Formula & Symmetry & Functional & Result & observed \\
\hline
breyite (CaSiO3) & P-1 & hybrid DFT (HSE06) & calculated least direct gap 6.56 eV; density 3.04 g/cm³; energy above competing phases 22 meV/atom & density 2.916 g/cm³ (wollastonite-Tc, calculated from X-ray cell) \\
CuTaO3 & R-3c & hybrid DFT (HSE06) & calculated least direct gap 2.25 eV; calculated band gap with spin-orbit coupling 2.16 eV; density 8.80 g/cm³; energy above competing phases 73 meV/atom & band gap 2.23 eV (powder, diffuse reflectance) \\
InSiS3 & P-31m, No. 162 & hybrid DFT (HSE06) & calculated least direct gap 2.92 eV; calculated band gap with spin-orbit coupling 2.10 eV & - \\
GaVO4 & I-4 & hybrid DFT (HSE06) & calculated least direct gap 5.27 eV & - \\
ZnAlSbTe & R3m, No. 160 & HSE06+D3 & calculated least direct gap 2.16 eV; calculated band gap with spin-orbit coupling 1.91 eV; density 5.10 g/cm³; energy above competing phases 11 meV/atom & - \\
Ga4GeSb2Se & I-42m, No. 121 & hybrid DFT (HSE06) & calculated least direct gap 0.66 eV; calculated band gap with spin-orbit coupling 0.46 eV & - \\
NaV3O7 & Pnma, No. 62 & hybrid DFT (HSE06) & calculated least direct gap 2.56 eV; density 3.27 g/cm³; energy above competing phases 9 meV/atom & - \\
Sr2HfS4 & Pbam, No. 55 & hybrid DFT (HSE06) & calculated least direct gap 2.39 eV; calculated band gap with spin-orbit coupling 2.38 eV & - \\
CdBe4Te5 & I-4, No. 82 & hybrid DFT (HSE06) & calculated least direct gap 3.30 eV; calculated band gap with spin-orbit coupling 2.54 eV & - \\
Y3ScO6 & Ia-3, No. 206 & hybrid DFT (HSE06) & calculated least direct gap 5.37 eV & - \\
KCu2TaSe4 & Ama2, No. 40 & hybrid DFT (HSE06) & calculated least direct gap 2.51 eV; calculated band gap with spin-orbit coupling 2.48 eV & - \\
Cu2Al2TeSe3 & C2, No. 5 & hybrid DFT (HSE06) & calculated least direct gap 2.12 eV; calculated band gap with spin-orbit coupling 2.03 eV & - \\
C6H9AsO6 & R3c, No. 161 & hybrid DFT (HSE06) & calculated least direct gap 6.39 eV; calculated band gap with spin-orbit coupling 6.30 eV & - \\
Cs2SnTe4 & Pnma, No. 62 & hybrid DFT (HSE06) & calculated least direct gap 1.25 eV; calculated band gap with spin-orbit coupling 1.12 eV & - \\
SrWO4 & P4/nbm, No. 125 & r2SCAN+rVV10 & calculated least direct gap 4.24 eV & - \\
Cu2SiSe3 & Cc, No. 9 & hybrid DFT (HSE06) & calculated least direct gap 1.45 eV; calculated band gap with spin-orbit coupling 1.41 eV & - \\
TlF3 & Pnma, No. 62 & hybrid DFT (HSE06) & calculated least direct gap 3.34 eV; calculated band gap with spin-orbit coupling 3.30 eV & - \\
Bi3SbTe6 & R3m, No. 160 & hybrid DFT (HSE06) & calculated least direct gap 0.92 eV; calculated band gap with spin-orbit coupling 0.00 eV & - \\
phenakite-type Li2MoO4 & - & hybrid DFT (HSE06) & calculated least direct gap 6.00 eV; calculated band gap with spin-orbit coupling 5.95 eV & - \\
SrBe3O4 & P-62c, No. 190 & DFT (r2SCAN) & calculated least direct gap 4.65 eV & - \\
KFeAs2O7 & P-1, No. 2 & hybrid DFT (HSE06) & calculated least direct gap 4.22 eV & - \\
Na3SiTe3 & P21/c & hybrid DFT (HSE06) & calculated least direct gap 2.75 eV; calculated band gap with spin-orbit coupling 2.65 eV & - \\
Ca9Sn3O2 & P-3m1, No. 164 & hybrid DFT (HSE06) & calculated least direct gap 0.63 eV & - \\
Cu2SiSe2S & Cmc21, No. 36 & r2SCANh & calculated least direct gap 2.08 eV; calculated band gap with spin-orbit coupling 1.84 eV; density 4.90 g/cm³; energy above competing phases 23 meV/atom & - \\